At the HSE06 level, ZnHfO3 (R-3) (with the lattice vectors of ZnTiO3) shows a computed smallest direct gap of 5.778 eV. At the HSE06 level, Al3Ga4N4P3 (Imm2) (ε_[010] = +4.5%, uniaxial) shows a computed smallest direct gap of 0.781 eV. At the HSE06+D3(BJ) level, PH3 (Ama2) shows a computed smallest direct gap of 5.610 eV. At the HSE06+D3(BJ) level, AlGeS3 (P-31m) shows a computed smallest direct gap of 2.675 eV. According to HSE06, Sr2HfZrF12 (C222) (with the lattice vectors of Ba2HfZrF12) has a computed smallest direct gap of 8.672 eV. According to HSE06, SbAuF6 (R-3) (with the lattice vectors of RuAuF6) has a computed smallest direct gap of 1.929 eV. According to QSGW, NaScS2 (R-3m) (ε_[11-20] = +3%, uniaxial) has a computed smallest direct gap of 4.871 eV. According to r2SCAN, Mg2HgZn2S5 (I-4m2) (with the lattice vectors of Mg2HgZn2Se5) has a computed smallest direct gap of 1.495 eV. According to LDA, C40H42 (P-1) (at 1 GPa) has a computed smallest direct gap of 1.558 eV. Experiment gives C40H42 (P-1) an optical gap of 2.47 eV (film, optical absorption onset). According to HSE06, AgAlTe2 (I-42d) (-3% biaxial strain in the (100) plane) has a computed smallest direct gap of 2.138 eV, a directional harmonic mean hole mass ⟨1/m_h*⟩⁻¹ of 0.334 m0, a strain energy per atom of 9.719 meV atom⁻¹ and an average of the two in-plane principal stresses (tension taken as positive) of -1.699 GPa. Experimentally, unstrained AgAlTe2 (chalcopyrite, I-42d) has a band gap of 2.35 eV. According to HSE06+D3(BJ), BiAs5S2Te7 (Cm) (remark: doubtful) has a computed smallest direct gap of 0.701 eV. According to PBEsol, Zr3Si5C8 (P3m1) (with the lattice vectors of Ti3Si5C8) (remark: doubtful: the gap is so narrow that the bands may be crossed or inverted) has a computed smallest direct gap of 0.083 eV.